DFT results

As measured, TaS2 (P63/mmc) has a work function of 5.6 eV. With vdW-DF-cx, we obtain for an ultrathin sheet of 2H-tantalum(IV) sulfide (space group P6₃/mmc) (2L) a work function of 6.0 eV.

With MACE-MPA-0 (machine-learned potential), we obtain for a neutral vacant Al site (Va_Al) (next to 8 Al, 1 Mo and 3 Ti) in Al₆MoTi (space group C2/m) (24-site supercell, all Δμ = 0 relative to the elemental phases) a formation energy of 1.9 eV.